Computed values

Q: What does DFT-PBE give for magnesium hafnate (R3m)?
A: The D_calc is 5.893 g cm⁻³, the average nearest-neighbor distance is 1.998 Å, the lattice constant a is 5.726 Å and the unit-cell edge length c is 7.467 Å.

Task: estimate the DFT-PBEsol result for silicon.
Answer: atomic volume 20 Å³/atom
Experiment gives it a volume of 20.02 Å³/atom (298 K, diffraction).

Q: What does DFT-PBEsol give for AlIn2P5Sb2 (Cm) (constrained to the In2Ga2AlP5 lattice)?
A: The average DOS within approximately ±0.2 eV of the Fermi level is 0.116 states/eV per atom.

Task: estimate the SCAN result for CSiTa2 (Pmmn) (at p = 12 GPa).
Answer: calculated band-gap energy 0.0 eV